Calculated properties

According to PBEsol, zinc-blende ZnS (space group No. 216) has an E_form of -0.83 eV/atom. Experimentally, it has a formation enthalpy of -205.98 kJ/mol (sphalerite, 298.15 K). At the r²SCAN level, a 2D slab of MoS2Te2W (in-plane strain: +1%, biaxial) shows a mean NN distance of 2.512 Å, a thickness d from the bottommost to the topmost atom of 3.636 Å, a shortest Mo–neighbor distance in the first coordination shell of 2.442 Å and a first-shell Mo bond distance (max.) of 2.735 Å. At the PBEsol level, rock-salt NaBr (space group Fm-3m) (+1.5% biaxial strain in the (001) plane) shows a D_calc of 3.194 g/cc, a mean NN distance of 2.949 Å, a shortest Na–neighbor distance in the first coordination shell of 2.949 Å, a first-shell Na bond distance (max.) of 3.012 Å and an out-of-plane strain normal to (001) of -0.610 %. Measurements on unstrained NaBr (rock salt, Fm-3m) find a density of 3.203 g/cm³ (298 K, X-ray density). At the PBE level, monoclinic Ir5Pt3Si8 (space group No. 8) shows a mean first-shell distance ⟨R⟩ for the Ir site of 2.636 Å. According to PBEsol, monoclinic Pb2Se4Si (space group No. 14) (under biaxial strain of +0.75% in the (001) plane) has an E_strain of 0.185 meV atom⁻¹ and a mean in-plane normal stress in the tension-positive convention of 0.164 GPa. According to PBE+D3(BJ), trigonal ReSe2Te2W (space group No. 156) has a DOS within ~0.2 eV of EF of 0.515 states/eV per atom. At the PET-OMat-S (machine-learned potential) level, trigonal Co2MnPb2Ru (space group No. 164) (remark: without LO-TO splitting) shows a highest-frequency Γ mode without LO–TO splitting of 187 cm-1. At the SCAN level, orthorhombic O16Si3Sn9 (space group No. 21) (remark: doubtful: it includes the strain energy of another functional's geometry) shows an E_form of -1.89 eV/atom. According to PBE, Zn2HfSnO6 (space group R3) (+1.6% biaxial strain in the (10-10) plane, other dimensions held) (remark: doubtful) has a hole effective mass (harmonic mean over directions) of 3.228 m_e. According to PBE, hexagonal AuIrNdSi3 (space group No. 187) has a DOS within ~0.2 eV of EF of 1.068 states/eV per atom, a spin polarization near the Fermi level of 61.13 % and a largest atomic spin magnetic moment of 3.099 μ_B. At the PBEsol level, cubic Cs4S4Se (space group No. 215) (under biaxial strain of +3% in the (111) plane) shows a cell parameter a of 6.993 Å, a D_calc of 3.595 g/cc, a mean NN distance of 2.877 Å, a shortest Cs–neighbor distance in the first coordination shell of 3.434 Å, a first-shell Cs bond distance (max.) of 3.768 Å and an out-of-plane strain normal to (111) of -2.780 %. According to PBEsol, orthorhombic CGe3 (space group No. 31) has an E_form of 0.42 eV/atom. According to HSE06@PBE, a 2D slab of Cl2Hf4P2SSe3 has a theoretical Eg^dir of 0.700 eV. At the PBE level, tetragonal CNNb2 (space group No. 123) shows a D_calc of 7.981 g/cc, a mean NN distance of 2.224 Å, a cell parameter a of 3.145 Å, a c-axis lattice parameter of 4.457 Å and an average nearest-neighbor distance at the 6-coordinate Nb site of 2.225 Å. At the MACE-MPA-0 (machine-learned potential) level, rhombohedral Fe3Mo3Sn2 (space group No. 166) (remark: without LO-TO splitting) shows a highest-frequency Γ mode without LO–TO splitting of 240 cm-1. At the LDA level, tetragonal CoMnO6Sr2 (space group No. 123) (under biaxial strain of -1.6% in the (100) plane) shows a net magnetic moment μ of 0.46 μB/atom. At the PBE level, half-Heusler IrMnSb (under biaxial strain of +2.25% in the (111) plane) shows a net magnetic moment μ of 1.10 μB/atom. Experimentally, unstrained IrMnSb (C1_b half-Heusler, F-43m) has a saturation moment per atom of 1.27 μB. According to PBEsol, hexagonal As3Cd4Cu (space group No. 187) has an E_form of 0.14 eV/atom. According to PBEsol, tetragonal AgTi (space group No. 129) (with the lattice vectors of TiCu) has a mean NN distance of 2.601 Å and an average nearest-neighbor distance at the 9-coordinate Ag site of 2.655 Å. At the PBE level, trigonal MoS3SeV (space group No. 156) (remark: doubtful: it includes the strain energy of another functional's geometry) shows an E_form of -0.80 eV/atom. According to PBEsol, wadsleyite (dimagnesium silicate) (space group No. 74) (ε_[001] = +1%, uniaxial) has an E_strain of 0.557 meV atom⁻¹ and a uniaxial stress (tension positive) of 2.073 GPa. According to LDA, Ag3Bi2SbS6 (space group P-3m1) (at 6 GPa) has an atomic volume of 19.3 Å3/atom. At the PBE level, NbHfSiGe (space group Pmmm) (on the lattice of NbTiSiGe) shows a mean NN distance of 2.631 Å and an average nearest-neighbor distance at the 12-coordinate Hf site of 2.856 Å. At the PBE level, Na4MgAu (space group I422) (remark: doubtful) shows a wavenumber of the lowest-lying optical phonon at the Brillouin zone centre (negative if imaginary) of -154.3 cm-1. According to MACE-MPA-0 (machine-learned potential), orthorhombic GaIn2P3 (space group No. 44) (+4.5% shear, axes [010] and [001]) (remark: without LO-TO splitting) has a highest-frequency Γ mode without LO–TO splitting of 335 cm-1. At the r²SCAN level, trigonal tellurium (under biaxial strain of +2% in the (0001) plane) shows a theoretical Eg^dir of 0.738 eV. Measurements on unstrained Te (P3121) find a band gap of 0.34 eV (300 K). At the PBEsol level, orthorhombic Fe3Mn2 (space group No. 69) (under biaxial strain of -1.2% in the (001) plane) shows an atomic volume of 10.5 Å3/atom. At the PBE level, orthorhombic La3NbO7 (space group No. 63) (under biaxial strain of +2% in the (001) plane) shows an atomic volume of 15.6 Å3/atom. When unstrained La3NbO7 (Cmcm) is measured, the volume is 15.01 Å³/atom (diffraction). At the r²SCAN level, A15 Cr3Pt (input geometry: Pm-3n) shows an atomic volume of 12.4 Å3/atom. When Cr3Pt (Pm-3n) is measured, the volume is 13.08 Å³/atom (diffraction). According to LDA, Sc4AsN3 (space group Cm) has an E_form of -1.86 eV/atom. At the GFN1-xTB (tight binding) level, tetragonal CGeSi2 (space group No. 115) (ε_[110] = +1.6%, uniaxial) shows a DOS within ~0.2 eV of EF of 0.098 states/eV per atom, an E_strain of 1.573 meV atom⁻¹ and a uniaxial stress (tension positive) of 2.034 GPa. At the r²SCAN level, cubic AgAlCu2 (space group No. 225) shows an atomic volume of 13.7 Å3/atom.